DFT results

## Ba2SrIn2O6 in #12
DFT-PBEsol results
CBM effective mass: 0.44 m_e

## KAgPo in #129
DFT-PBEsol results
atomic volume: 31.5 Å3/atom

## ZrNi6Al in #123
EAM (force field) results
remark: without LO-TO splitting
highest optical phonon frequency at Γ: 325 cm^-1

## SnSi2 in #141, biaxially strained by -1.5% in the (001) plane
DFT-r2SCAN results
lattice parameter along the a axis: 4.039 Å
length of lattice vector c: 17.75 Å
calculated density: 4.011 g/cm³
average nearest-neighbour interatomic distance: 2.448 Å
shortest Si–neighbor distance in the first coordination shell: 2.390 Å
maximum first-shell bond length around silicon: 2.564 Å

## BaMgSe2 in R3m
DFT-r2SCAN results
atomic volume: 27.5 Å3/atom

## Ru2O5 in #12
DFT-r2SCAN results
Debye temperature from elastic wave velocities: 456.7 K

## Y4S4TeSe in #12
BEEF-vdW results
atomic volume: 29.4 Å3/atom

## CaIr2O6 in #162
DFT-r2SCAN results
net spin moment: 0.44 μ_B/atom

## Al4Se3S3 in #1
PBE0 results
calculated E_g: 3.88 eV

## TaSe2 in #166, uniaxial [11-20] strain of -2.25%
HSE06+D3(BJ) results
remark: without LO-TO splitting
highest optical phonon frequency at Γ: 294 cm^-1

## BaPdP in P63/mmc
DFT-HSE06 results
remark: without LO-TO splitting
highest optical phonon frequency at Γ: 277 cm^-1

## CdI2-type VI2, +3% strain along the [1-100] axis, no transverse cell relaxation
r2SCAN+rVV10 results
maximum local spin moment: 2.824 μ_B
ΔE vs. the undeformed cell: 5.468 meV atom⁻¹
uniaxial stress (tension positive): 1.782 GPa

## Pt2CuAl in P4/mmm
HSEsol results
calculated E_g: 0.00 eV

## Sc4ZrCu in #123
r2SCAN+SOC results
DOS within ~0.2 eV of E_F: 1.171 states/eV per atom

## LaScO3 in #161
DFT-PBEsol results
formation energy from the elements: -3.62 eV/atom

## Ga4N2PAs in #121
DFT-r2SCAN results
remark: without LO-TO splitting
highest optical phonon frequency at Γ: 509 cm^-1

## HfSiGe2O8 in #10
DFT-PBEsol results
harmonic average of the effective mass of holes over crystal directions: 1.680 m_e
Voigt–Reuss–Hill shear modulus: 134.4 GPa
Hill-averaged Young's modulus: 340.1 GPa
VRH Poisson's ratio: 0.265
v_L (polycrystal): 7.860 km s⁻¹

## W3S5Se in #156
GW (G₀W₀@HSE06) results
calculated minimum direct band gap: 1.928 eV

## Mo4InGeC2 in #187
DFT (LDA) results
atomic volume: 13.5 Å3/atom

## GaAl6As5P2 in #160
DFT-PBEsol results
calculated minimum direct band gap: 1.506 eV

## SOBr2 in #11
r2SCAN+D3(BJ) results
lowest ω_opt(Γ) (< 0 if imaginary): 30.30 cm^-1

## fluorite-type PtAl2 in Fm-3m, -2.4% uniaxial strain along [001]
OFR2 results
DOS within ~0.2 eV of E_F: 0.394 states/eV per atom
average band velocity magnitude at E_F: 9.825 10⁵ m/s
ΔE vs. the undeformed cell: 3.051 meV atom⁻¹
uniaxial stress (tension positive): -2.454 GPa

## Ag2AlGaSSe3 in #1
rev-vdW-DF2 results
remark: doubtful: it includes the strain energy of another functional's geometry
formation energy from the elements: -0.55 eV/atom

## CdGaSbTe in #160, biaxially strained by +2.25% in the (0001) plane
DFT (LDA) results
remark: without LO-TO splitting
highest optical phonon frequency at Γ: 198 cm^-1

## CdPb2Se3 in #164, same cell size and shape as MgPb2Se3
HISS+SOC results
calculated minimum direct band gap: 0.745 eV

## SnS2 in #33
DFT-r2SCAN results
lowest ω_opt(Γ) (< 0 if imaginary): 46.03 cm^-1
mean phonon thermal conductivity κ_ph at a temperature of 300 K: 1.287 W m-1 K-1
average lattice thermal conductivity of the isotopically pure crystal at 300 K: 1.297 W m-1 K-1
experiment: SnS2 (P-3m1): thermal conductivity = 3.45 W/(m K) (nanostructure, 16 nm, in the basal plane, 295 K, microfabricated thermoelectric measurement platform)

## A15 V3Si, uniaxial [111] strain of +1.6%
rMS-RPBEl results
DOS within ~0.2 eV of E_F: 1.395 states/eV per atom
ΔE vs. the undeformed cell: -0.846 meV atom⁻¹
uniaxial stress (tension positive): 1.280 GPa

## MoAlO4 in #65
DFT-HSE06 results
Debye temperature from elastic wave velocities: 830.2 K

## RuPd5GeSi2 in Amm2
DFT-PBEsol results
Debye temperature from elastic wave velocities: 298.3 K

## TaW2Mo in C2/m
SevenNet-l3i5 (machine-learned potential) results
remark: without LO-TO splitting
highest optical phonon frequency at Γ: 210 cm^-1

## Au2AgSn in P4/mmm
DFT-PBEsol results
bulk elastic modulus: 116 GPa

## Mg2SSe in I-42d
DD-PBE0 results
calculated E_g: 4.62 eV